Q: What does GFN1-xTB (tight binding) give for Ge₇C (P4̄3m, no. 215)?
A: The Vickers hardness (empirical estimate) is 5.470 GPa, the longitudinal speed of sound in a polycrystal is 5.099 km/s, the transverse speed of sound in a polycrystal is 2.670 km/s and the elastic Debye temperature is 321.0 K.

Q: What does DFT (PBEsol) give for GaAl₃PSb₂As (Pm, no. 6)?
A: The Vickers hardness (empirical estimate) is 5.166 GPa, the longitudinal speed of sound in a polycrystal is 5.157 km/s, the transverse speed of sound in a polycrystal is 2.876 km/s and the elastic Debye temperature is 325.6 K.

Task: estimate the DFT (PBE) result for Al₅GaN₆ (P31m, no. 157).
Answer: Vickers hardness (empirical estimate) 17.88 GPa, longitudinal speed of sound in a polycrystal 9.714 km/s, transverse speed of sound in a polycrystal 5.662 km/s and elastic Debye temperature 845.5 K

Q: What does GFN1-xTB (tight binding) give for Si₃Ge₅ (P4̄3m, no. 215)?
A: The Vickers hardness (empirical estimate) is 5.678 GPa, the longitudinal speed of sound in a polycrystal is 5.595 km/s, the transverse speed of sound in a polycrystal is 3.080 km/s and the elastic Debye temperature is 357.2 K.

Q: What does DFT (PBEsol) give for AlGaB₂N₄ (Amm2, no. 38)?
A: The Vickers hardness (empirical estimate) is 27.07 GPa, the longitudinal speed of sound in a polycrystal is 10.71 km/s, the transverse speed of sound in a polycrystal is 6.377 km/s and the elastic Debye temperature is 1042 K.

Q: What does DFT (PBEsol) give for GaB₃P₄ (P4̄3m, no. 215)?
A: The Vickers hardness (empirical estimate) is 16.75 GPa, the longitudinal speed of sound in a polycrystal is 9.101 km/s, the transverse speed of sound in a polycrystal is 5.661 km/s and the elastic Debye temperature is 779.1 K.

Task: estimate the DFT (PBEsol) result for germanium(IV) nitride (I4̄3d, no. 220).
Answer: Vickers hardness (empirical estimate) 15.09 GPa, longitudinal speed of sound in a polycrystal 7.476 km/s, transverse speed of sound in a polycrystal 4.167 km/s and elastic Debye temperature 615.8 K
In experiments on Ge3N4 (Fd-3m), the Vickers hardness is 25 GPa (load 5 N).

Task: estimate the DFT (PBEsol) result for In2GaB3Al2P8 (Pm).
Answer: Vickers hardness (empirical estimate) 8.526 GPa, longitudinal speed of sound in a polycrystal 6.830 km/s, transverse speed of sound in a polycrystal 3.902 km/s and elastic Debye temperature 495.1 K

Task: estimate the DFT-LDA result for SnSi7Ge8 (F-43m).
Answer: Vickers hardness (empirical estimate) 8.206 GPa, longitudinal speed of sound in a polycrystal 5.941 km/s, transverse speed of sound in a polycrystal 3.549 km/s, elastic Debye temperature 420.1 K and hole mass (harmonic mean over directions) 0.145 m_e

Task: estimate the DFT (PBEsol) result for AlGa₂B₃N₆ (Cm, no. 8).
Answer: Vickers hardness (empirical estimate) 20.92 GPa, longitudinal speed of sound in a polycrystal 9.653 km/s, transverse speed of sound in a polycrystal 5.462 km/s and elastic Debye temperature 888.6 K

Q: What does DFT (PBEsol) give for tin(IV) nitride (I4̄3d, no. 220)?
A: The Vickers hardness (empirical estimate) is 6.054 GPa.
Experiment gives Sn3N4 (γ, spinel, Fd-3m) a Vickers hardness of 11 GPa.

Task: estimate the DFT (PBEsol) result for InGaAl₄P₄As₂ (C2, no. 5).
Answer: Vickers hardness (empirical estimate) 6.250 GPa, longitudinal speed of sound in a polycrystal 6.106 km/s, transverse speed of sound in a polycrystal 3.403 km/s and elastic Debye temperature 403.1 K

Task: estimate the DFT (PBEsol) result for Al₂Ga₂SbAs₃ (Cmm2, no. 35).
Answer: Vickers hardness (empirical estimate) 5.673 GPa, longitudinal speed of sound in a polycrystal 5.004 km/s, transverse speed of sound in a polycrystal 2.853 km/s and elastic Debye temperature 326.0 K

Task: estimate the DFT (PBE) result for Al₄As₃P (P4̄3m, no. 215).
Answer: Vickers hardness (empirical estimate) 6.251 GPa, longitudinal speed of sound in a polycrystal 6.187 km/s, transverse speed of sound in a polycrystal 3.543 km/s and elastic Debye temperature 412.7 K

Q: What does DFT (PBE) give for In₃Al₃P₃Sb₂As (Pmm2, no. 25)?
A: The Vickers hardness (empirical estimate) is 4.553 GPa, the longitudinal speed of sound in a polycrystal is 4.697 km/s, the transverse speed of sound in a polycrystal is 2.638 km/s and the elastic Debye temperature is 292.3 K.

Q: What does DFT (PBEsol) give for Al8AsP3Sb4 (I-4m2)?
A: The Vickers hardness (empirical estimate) is 5.292 GPa, the longitudinal speed of sound in a polycrystal is 5.571 km/s, the transverse speed of sound in a polycrystal is 3.108 km/s and the elastic Debye temperature is 352.8 K.